Calculated properties

Q: What does hybrid DFT (HSE06) give for GeSSc2 (R-3m) (remark: doubtful: it includes the strain energy of another functional's geometry)?
A: The formation energy is -1.47 eV/atom.

Task: estimate the DFT-PBEsol result for scheelite scandium vanadate (remark: without LO-TO splitting).
Answer: highest zone-center phonon 822 cm-1
Experimentally, it has a highest zone-centre phonon of 826.1 cm⁻¹ (powder, Raman).

Q: What does r2SCAN+rVV10 give for LaAu5 (F-43m)?
A: The volume is 20.2 Å³/atom.

Task: estimate the DFT (LDA) result for Pb2HgS2Se (P1).
Answer: calculated band gap 0.00 eV

Task: estimate the PET-OMAD-S (machine-learned potential) result for BrCa2P (R-3m) (constrained to the Ca2PI lattice).
Answer: shear modulus (Hill average) 14.02 GPa, Young's modulus (Hill average) 35.47 GPa, elastic constant C11 60.49 GPa, elastic constant C12 15.87 GPa, elastic constant C13 8.79 GPa and elastic constant C33 42.83 GPa

Task: estimate the GFN1-xTB (tight binding) result for SnMo3S2Se6 (P3m1) (remark: doubtful: it relaxed to a cell whose proportions differ from the given one's by over 8%).
Answer: volume 19.3 Å³/atom

Q: What does PET-MAD-S 1.6 (machine-learned potential) give for Ge3SiSr (I4mm)?
A: The formation energy is -0.12 eV/atom.

Q: What does hybrid DFT (HSE06) give for tin carbide (SnC) (P42/mnm) ([001] axis strained uniaxially by -0.5%) (remark: doubtful: the pseudopotential, basis or grid may have caused an error)?
A: The calculated band gap is 2.59 eV.

Q: What does OFR2 give for H2Hf2Pd (I4/mmm)?
A: The density of states within about 0.2 eV of the Fermi level is 0.655 states/eV per atom.

Q: What does hybrid DFT (HSE06) give for As2AuGe (C2/m) (under biaxial strain of +1% in the (100) plane)?
A: The density of states within about 0.2 eV of the Fermi level is 0.250 states/eV per atom, the mean Fermi velocity is 10.28 10⁵ m/s, the energy relative to the unstrained cell is 1.841 meV/atom and the mean in-plane stress, positive in tension is 1.500 GPa.

Q: What does hybrid DFT (HSE06) give for Ag2GaInTe4 (I-42m)?
A: The formation energy is -0.39 eV/atom.

Q: What does PET-OMAD-S (machine-learned potential) give for LaScZn2 (Fm-3m)?
A: The longitudinal speed of sound in a polycrystal is 3.802 km/s, the transverse speed of sound in a polycrystal is 1.810 km/s and the elastic Debye temperature is 217.2 K.

Task: estimate the DFT (r2SCAN) result for Be6OS5 (P31m) (under biaxial strain of +0.8% in the (0001) plane).
Answer: static dielectric constant 7.9

Q: What does r2SCAN+SOC give for Cu2Ga3La (P6/mmm)?
A: The volume is 17.3 Å³/atom.

Q: What does DFT-PBEsol give for AuCuGeLa2SnZn4 (Amm2)?
A: The bulk modulus is 88 GPa.

Task: estimate the DFT (r2SCAN) result for Mg5ZnO6 (P4/mmm) (+3% biaxial strain in the (001) plane).
Answer: volume 9.7 Å³/atom